Sr2K2AsP [P-4m2, #115], constrained to the K2Ba2AsP lattice | DFT-HSE06 | calculated direct band gap 1.538 eV
Al2CuAsTe2 [I-4m2, #119] | DFT-PBEsol | harmonic mean of the directional hole effective masses 0.236 m0 | Voigt–Reuss–Hill shear modulus 28.87 GPa | VRH Young's modulus 75.06 GPa | elastic stiffness coefficient c11 108.1 GPa | elastic stiffness coefficient c12 30.68 GPa
MoIrGe [F-43m] | DFT-r2SCAN | ΔEf -0.16 eV per atom
Y2AgAuTe [P-6m2], at 3 GPa | HISS | lowest zone-center optical phonon frequency (negative if imaginary) 53.23 1/cm
Rh6AlHf2Sc3 [Immm, #71], -3.6% isotropic strain within the (010) plane | DFT-HSE06 | average DOS within approximately ±0.4 eV of the Fermi level 0.307 states/eV per atom | energy relative to the unstrained structure 0.979 meV per atom | avg. in-plane stress (+ = tension) -2.538 GPa
Ga3In2P4Sb [R3m, #160], +1.6% isotropic strain within the (0001) plane | optB88-vdW | calculated Eg 0.00 eV
NbWSi [Fmmm] | DFT-PBEsol | average DOS within approximately ±0.2 eV of the Fermi level 0.783 states/eV per atom | Voigt–Reuss–Hill shear modulus 118.8 GPa | VRH Young's modulus 307.0 GPa | polarization-averaged intraband plasma energy 4.368 eV | ρ × λ (directional average) 10.82 10⁻¹⁶ Ω m² | VRH Poisson's ratio 0.292
CdBe2SSe2 [Cmc21, #36] | DFT-r2SCAN | harmonic mean of the directional hole effective masses 0.491 m0
LiNbO3-type zinc metagermanate [R3c, #161], -2% [11-20] uniaxial strain | DFT-PBEsol | energy relative to the unstrained structure 3.690 meV per atom | uniaxial stress (+ tensile, − compressive) -6.143 GPa
Zn3MgHg2S6 [Cm, #8], shear strain of +2.25% between the [001] and [010] directions | DFT-HSE06 | average nearest-neighbor distance ⟨dNN⟩ 2.399 Å | shortest S–X distance (X in the first shell) 2.346 Å | first-shell S bond distance (max.) 2.541 Å
BiCu3Te4 [C2/m, #12] | DFT-HSE06 | average DOS within approximately ±0.2 eV of the Fermi level 0.309 states/eV per atom
half-Heusler SnIrNb | PBEsol+DMFT | largest screened d-shell local moment in the paramagnetic phase 0.061 μB | instantaneous d-shell moment (maximum over sites) 1.709 μB
BiInBa2O6 [R-3, #148] | DFT-r2SCAN | average volume per atom 15.2 Å3/atom
NaAl2BiO6 [R3] | WC (remark: doubtful) | harmonic mean of the directional hole effective masses 2.936 m0
Cs2AgAuTiS4 [C222], at 2 GPa | PET-OMAD-S (machine-learned potential) | average volume per atom 24.8 Å3/atom
RhInLi2O4 [P2/m, #10] | SevenNet-0 (machine-learned potential) | Voigt–Reuss–Hill shear modulus 31.66 GPa | VRH Young's modulus 86.17 GPa | VRH Poisson's ratio 0.361 | isotropic aggregate VP 5.005 km s⁻¹ | transverse elastic wave velocity in the polycrystal 2.335 km s⁻¹ | Debye temperature from elastic constants 356.7 K
PtRu2Sc3 [Cmmm, #65] | DFT-PBEsol | average volume per atom 16.2 Å3/atom
Al2Ga4As5Sb [P3m1, #156] | DFT-PBEsol | bulk modulus B0 64 GPa
ZnCd5Te3SSe2 [Cm, #8] | PET-OMat-S (machine-learned potential) | bulk modulus B0 41 GPa
FeB-type hafnium monosilicide | DFT-PBEsol | average volume per atom 16.7 Å3/atom [experimental value: volume = 16.97 Å³/atom (diffraction)]
BaIr3B2 [P6/mmm] | DFT-HSE06 | calculated Eg 0.00 eV
AgBr [P42/mnm] | DFT-HSE06 | calculated Eg 2.39 eV [experimental value: AgBr (phase not stated): band gap = 2.7 eV (single crystal, 4.2 K, indirect)]
LuPdCuSn [F-43m] | DFT-r2SCAN | lowest zone-center optical phonon frequency (negative if imaginary) 94.09 1/cm
SnCdCs2Br6 [Fm-3m, #225], constrained to the Cs2CdSnCl6 lattice | DFT-HSE06 | average nearest-neighbor distance ⟨dNN⟩ 2.911 Å | mean bond length between the Br site and its 2 nearest neighbours 2.721 Å
GaMo2TiC2 [P63/mmc, #194] | DFT-PBEsol | average volume per atom 11.8 Å3/atom
L10 PtNi [P4/mmm, #123] | DFT-r2SCAN | average volume per atom 13.1 Å3/atom
RbMg4Bi3 [P4/mmm] | HSE03 | calculated Eg 0.89 eV
lonsdaleite elemental silicon, +1.5% isotropic strain within the (0001) plane | DFT-PBEsol | energy relative to the unstrained structure 6.080 meV per atom | avg. in-plane stress (+ = tension) 3.224 GPa
Zn2HgSTe2 [I-4m2, #119] | DFT-HSE06 | lattice constant a 4.276 Å | lattice constant c 18.14 Å | mass per unit volume 6.196 g/cc | average nearest-neighbor distance ⟨dNN⟩ 2.569 Å | average distance between Hg and its 4 nearest neighbours 2.793 Å
Cd4SSeTe2 [Cm, #8] | r2SCAN+D3(BJ)-ATM | ΔEf -0.63 eV per atom
AlLu2Si2 [Immm, #71], constrained to the Hf2AlSi2 lattice | DFT-HSE06 | average DOS within approximately ±0.2 eV of the Fermi level 0.352 states/eV per atom
CuRh [Pm-3m, #221] | DFT-HSE06 | calculated Eg 0.00 eV